Calculated properties

## ordered Hf0.5Ti0.5NiSi in R3m, (0001)-plane biaxial strain: -1.5%
r²SCAN results
cell volume per atom: 14.7 Å³/atom

## HfNbPtS6 in P3m1
vdW-DF3-opt2 results
cell volume per atom: 19.9 Å³/atom

## zinc-blende GaN in F-43m, -1.6% uniaxial strain along [110]
Stillinger-Weber (force field) results
cell volume per atom: 11.4 Å³/atom
experiment: unstrained GaN (P63mc): volume = 11.52 Å³/atom (diffraction)

## Pb4SnS3Se2 in I4/mmm
DFT-LDA results
cell volume per atom: 25.3 Å³/atom

## BaLaO6I in P312
WC results
cell volume per atom: 18.1 Å³/atom

## bcc Y in Im-3m, at 2 GPa
GGA-PBEsol results
cell volume per atom: 29.9 Å³/atom
experiment: Y (P63/mmc) at ambient pressure: volume = 33.79 Å³/atom (diffraction)

## Fe7Co in Pmmm
EAM (force field) results
cell volume per atom: 11.6 Å³/atom

## ordered Ba0.5Sr0.5Ca2PBi in I4mm
HSE results
cell volume per atom: 36.9 Å³/atom

## Ag2O in Pnma
GGA-PBEsol results
cell volume per atom: 13.8 Å³/atom
experiment: Ag2O (Pn-3m): volume = 17.50 Å³/atom (diffraction)

## Ir6LiAl5 in Cmmm
PET-MAD-S 1.6 (machine-learned potential) results
cell volume per atom: 13.2 Å³/atom

## CsRbHgTe in P4/nmm
r²SCAN results
cell volume per atom: 42.8 Å³/atom

## SrSnS3 in Pm-3m, at 12 GPa
r²SCAN results
cell volume per atom: 21.8 Å³/atom

## HfNi2Ru4Zn in Amm2, -2.25% biaxial strain in the (001) plane
GGA-PBEsol results
cell volume per atom: 13.2 Å³/atom

## TiMnO4 in P2_1/c
MACE-MPA-0 (machine-learned potential) results
cell volume per atom: 10.3 Å³/atom

## Hf2PtNiSi2 in R3m
r²SCAN results
cell volume per atom: 17.2 Å³/atom

## α-B in R-3m
r²SCAN results
cell volume per atom: 7.2 Å³/atom
experiment: volume = 7.32 Å³/atom (diffraction)

## ordered BaSn0.25Ge0.75O3 in P1, (001)-plane biaxial strain: +2%
PET-OMAD-S (machine-learned potential) results
cell volume per atom: 17.5 Å³/atom

## PtCoO2 in R-3m
HSE results
cell volume per atom: 10.2 Å³/atom

## FePt3Pd12 in P4/mmm, at 5 GPa
EAM (force field) results
cell volume per atom: 14.2 Å³/atom

## Ag2Tl in Cmcm
OFR2 results
cell volume per atom: 19.9 Å³/atom

## In2Ga4Te5Se in Cm
r2SCAN+D3(BJ) results
cell volume per atom: 31.3 Å³/atom

## Ba2ZnAl in Imm2, (100)-plane biaxial strain: -1.5%
MACE-MPA-0 (machine-learned potential) results
cell volume per atom: 32.5 Å³/atom

## NaYIn2I6 in R3
HSE results
cell volume per atom: 44.0 Å³/atom

## Cs2TcF6 in P-3m1
SevenNet-0 (machine-learned potential) results
cell volume per atom: 20.2 Å³/atom
experiment: volume = 18.66 Å³/atom (200 K, diffraction)